Simulation summary

Calculations on Nb3Ru4Ag (I4/mmm) with r2SCAN+SOC yield a density of states within about 0.2 eV of the Fermi level of 0.353 states/eV per atom.
Calculations on Sc2TiN3 (Immm) (at the lattice parameters of Sc2ZrN3) with HSE06 yield a density of states within about 0.2 eV of the Fermi level of 0.215 states/eV per atom.
With HISS, we obtain for Mg3Si2 (P4/mbm) a density of states within about 0.2 eV of the Fermi level of 0.223 states/eV per atom.
Calculations on CaAuZn2Ge (I4mm) with HSE12s yield a density of states within about 0.2 eV of the Fermi level of 0.285 states/eV per atom.
Calculations on Hf3Sn (Pm-3m) with LDA (VWN) yield a density of states within about 0.2 eV of the Fermi level of 1.026 states/eV per atom and a mean Fermi velocity of 3.116 10⁵ m/s.
With vdW-DF3-opt2, we obtain for ZrTe2 (R-3m) a density of states within about 0.2 eV of the Fermi level of 0.315 states/eV per atom and a mean Fermi velocity of 5.155 10⁵ m/s.
Calculations on Nb4ZnGeC2 (P-6m2) with rSCAN yield a density of states within about 0.2 eV of the Fermi level of 0.404 states/eV per atom.
Calculations on Ti2WSi6 (C222) with rSCAN yield a density of states within about 0.2 eV of the Fermi level of 0.261 states/eV per atom.
With PBEsol, we obtain for NbAuLi (Cmme) (at p = 3 GPa) a density of states within about 0.2 eV of the Fermi level of 0.479 states/eV per atom.
When Pt (Fm-3m) is measured, the plasma energy is 5.15 eV (Drude fit by eye to infrared optical constants). With PBEsol, we obtain for Pt (Fm-3m) a density of states within about 0.2 eV of the Fermi level of 1.768 states/eV per atom, a mean Fermi velocity of 4.373 10⁵ m/s, a Drude plasma energy (mean over directions) of 8.891 eV and a resistivity times mean free path, ρλ (mean over directions) of 3.441 10⁻¹⁶ Ω m².
With r2SCAN, we obtain for NiAl (Pmmn) a density of states within about 0.2 eV of the Fermi level of 0.556 states/eV per atom and a mean Fermi velocity of 4.626 10⁵ m/s.
With vdW-DF2, we obtain for CaScZn4 (Pmmm) (biaxially strained by +2% in the (001) plane, cell otherwise fixed) a density of states within about 0.2 eV of the Fermi level of 0.725 states/eV per atom, an energy relative to the unstrained cell of 6.056 meV/atom and a mean in-plane stress, positive in tension of 2.347 GPa.
With BEEF-vdW, we obtain for NbWRuC3 (Cm) a density of states within about 0.2 eV of the Fermi level of 0.312 states/eV per atom.
Calculations on YbCd2Sb2 (P-3m1) with PBEsol+SOC yield a density of states within about 0.2 eV of the Fermi level of 0.053 states/eV per atom.
Calculations on Ta4Re (R-3m) with AM05 yield a density of states within about 0.2 eV of the Fermi level of 0.856 states/eV per atom.
Calculations on MgMoAu2 (P4/mmm) with WC (remark: doubtful) yield a density of states within about 0.2 eV of the Fermi level of 0.520 states/eV per atom.
With r2SCAN, we obtain for VMo3N4 (P-6m2) a density of states within about 0.2 eV of the Fermi level of 0.348 states/eV per atom.
With PBEsol, we obtain for Ca2Pt2Ga (Immm) (on the lattice of Ca2Pt2Sn) a density of states within about 0.2 eV of the Fermi level of 0.455 states/eV per atom, a Drude plasma energy (mean over directions) of 4.713 eV and a resistivity times mean free path, ρλ (mean over directions) of 14.78 10⁻¹⁶ Ω m².
With LDA, we obtain for Cu4Ag4Ge (I4/mmm) (remark: doubtful) a density of states within about 0.2 eV of the Fermi level of 0.261 states/eV per atom.
With WC, we obtain for TiMoRu3Ir3 (P4mm) a density of states within about 0.2 eV of the Fermi level of 0.824 states/eV per atom.
With MS-PBEl, we obtain for PtAl (C2/m) a density of states within about 0.2 eV of the Fermi level of 0.184 states/eV per atom, a mean Fermi velocity of 7.863 10⁵ m/s and an energy relative to the P213 structure of 70.74 meV/atom.
Calculations on BiAuOSe (Cmme) with r2SCAN yield a density of states within about 0.2 eV of the Fermi level of 0.017 states/eV per atom.
With r2SCAN+SOC, we obtain for AuCd4 (I4/mmm) a density of states within about 0.2 eV of the Fermi level of 0.281 states/eV per atom.
Calculations on ZrTiZn2Si4 (P4mm) with HSE06 yield a density of states within about 0.2 eV of the Fermi level of 0.284 states/eV per atom.